YAl2N3 (Immm), on the lattice of YSc2N3 by DFT-PBEsol (remark: without LO-TO splitting) => highest Γ-point phonon frequency 509 cm⁻¹
Sc2InN3 (Immm) by PET-OMAD-S (machine-learned potential) (remark: without LO-TO splitting) => highest Γ-point phonon frequency 543 cm⁻¹
quartz (SiO2) (P3_221), +2% biaxial strain in the (0001) plane, other dimensions held by non-SCC DFTB (tight binding) (remark: without LO-TO splitting) => highest Γ-point phonon frequency 1188 cm⁻¹ [measured: unstrained SiO2 (P3221): highest zone-centre phonon 1157 cm⁻¹ (1.5 K, infrared reflectivity fit)]
ordered Zr0.5Ti0.5S2 (P-3m1) by PBE+D3(BJ) (remark: without LO-TO splitting) => highest Γ-point phonon frequency 368 cm⁻¹